Computed values

| compound | space group | case | method | remark | result | experimental value |
|---|---|---|---|---|---|---|
| AlGa₂BAs₄ | R3m, No. 160 | - | r2SCAN | doubtful | phonon thermal conductivity along the c-axis at 300 K 17.38 W/mK | - |
| SnIn₂ZnN₄ | I4̄, No. 82 | - | PBEsol | - | polycrystalline shear modulus in the Voigt-Reuss-Hill approximation 58.59 GPa; Young's modulus (Voigt–Reuss–Hill average) 154.4 GPa; C11 185.1 GPa; C12 122.1 GPa; C13 119.5 GPa; C33 181.0 GPa | - |
| LiNaKCsTe₂ | Pmm2, No. 25 | - | r2SCAN | - | maximum zone-centre phonon frequency ω_max of the modelled cell 257.7 cm-1; enthalpy of mixing ΔH_mix from the P4mm end members CsKNa₂Te₂ and CsKLi₂Te₂ 18.09 meV per atom | - |
| NbTa2Mo3 | Amm2 | on the lattice of NbW2Mo3 | r2SCAN | - | avg. NN distance r_NN 2.716 Å; mean first-shell distance at the Ta site 2.874 Å | - |
| 4Hb-TaS₂ | - | biaxial ε_∥ = +0.5%, (0001) plane | optB88-vdW | - | average volume per atom 20 Å^3/atom | unstrained TaS2 (Fmm2): volume 35.06 Å³/atom (diffraction) |
| wurtzite-stannite Cu₂MgSiSe₄ | - | uniaxial [010] strain of +2.4% | HISS+SOC | - | calculated E_g 2.5 eV | - |
| CuRhYSi₂ | I4̄m2, No. 119 | - | PBEsol | without LO-TO splitting | top zone-centre optical mode 427 cm-1 | - |
| In5Ga2P7 | I-4m2 | on the lattice of In5Ga2As7 | r2SCAN | - | avg. NN distance r_NN 2.574 Å; mean distance d_avg of the 4 nearest atoms from the P site 2.593 Å | - |
| PtIrNiMn | Pmmm, No. 47 | at the lattice parameters of VNiIrPt | HSE06 | - | magnetic moment 1.4 μB/atom | - |
| tetragonal SrCsCl₃ | - | - | ωB97X | - | calculated E_g 11.0 eV | - |
| Ta₄CN₃ | Cmm2, No. 35 | - | PBEsol | - | electrical resistivity at 300 K 20 uOhm cm | - |
| ScLuN₂ | Cmmm, No. 65 | - | PET-OMAD-S (machine-learned potential) | - | bulk elastic modulus 205 GPa | - |